Computed values

- CsAl2F7 (P4/mmm): hybrid DFT (HSE06) theoretical smallest direct band-gap energy Eg,dir 8.27 eV
- K₂Cu₂ThS₄ (C2/m): hybrid DFT (HSE06) theoretical smallest direct band-gap energy Eg,dir 1.95 eV; vs experimental value: optical gap 2.17 eV (at an unstated temperature, by optical spectroscopy)